PET-OMAD-S (machine-learned potential) gives Sr2Zn3Al [P-6m2] (remark: without LO-TO splitting) a highest zone-center phonon frequency of 253 cm-1. LDA gives Mn<sub>2</sub>FePb<sub>3</sub> [Cmmm, no. 65] (remark: without LO-TO splitting) a highest zone-center phonon frequency of 246 cm-1. PBEsol predicts that KAuC2N2 [R-3m] (remark: without LO-TO splitting) has a highest zone-center phonon frequency of 2198 cm-1. Measurements on KAuC2N2 (R-3) find a highest zone-centre phonon of 2176 cm⁻¹ (single crystal, 295 K, Raman). EAM (force field) gives CuTa<sub>4</sub>W<sub>5</sub> [P4/mmm, no. 123] (remark: without LO-TO splitting) a highest zone-center phonon frequency of 195 cm-1. HSE06+D3 predicts that CO<sub>2</sub> [P4<sub>2</sub>/mnm, no. 136] (at 1 GPa) (remark: without LO-TO splitting) has a highest zone-center phonon frequency of 2434 cm-1. Experiment gives CO2 (alpha-CO2 (cubic), Pa-3) a highest zone-centre phonon of 2344 cm⁻¹ (film, 65 K, infrared transmission spectroscopy). PBEsol gives RbLiCdSe<sub>2</sub> [I-4m2, no. 119] (remark: without LO-TO splitting) a highest zone-center phonon frequency of 314 cm-1. MACE-MPA-0 (machine-learned potential) predicts that Nb<sub>7</sub>C<sub>2</sub>N<sub>5</sub> [Immm, no. 71] (Immm site ordering, fraction of unlike pairs = 48%) (remark: without LO-TO splitting) has a highest zone-center phonon frequency of 612 cm-1. PBEsol gives WCu8 [I4/mmm] (remark: without LO-TO splitting) a highest zone-center phonon frequency of 236 cm-1. PET-OMAD-S+D3(BJ) (machine-learned potential) predicts that gray As [R-3m, no. 166] (+2% axial strain in the [1-100] direction) (remark: doubtful: it relaxed to a cell whose proportions differ from the given one's by over 8%; without LO-TO splitting) has a highest zone-center phonon frequency of 226 cm-1. In experiments on unstrained As (A7, R-3m), the highest zone-centre phonon is 257 cm⁻¹ (A1g mode, approximate, Raman spectroscopy). PBEsol predicts that ScW<sub>5</sub> [C2/m, no. 12] (remark: without LO-TO splitting) has a highest zone-center phonon frequency of 295 cm-1. PET-OMat-S (machine-learned potential) gives Zr<sub>4</sub>C [Pm-3m, no. 221] (remark: without LO-TO splitting) a highest zone-center phonon frequency of 490 cm-1. PBEsol predicts that CoPtAgAl<sub>3</sub> [I4/mmm, no. 139] (remark: without LO-TO splitting) has a highest zone-center phonon frequency of 347 cm-1.